How well do first-principles methods describe HoAl3 (R-3m)?

Volume: experiment: 18.98 Å³/atom (diffraction) | calculated: GGA-PBE 19.29 Å³/atom; r²SCAN 18.98 Å³/atom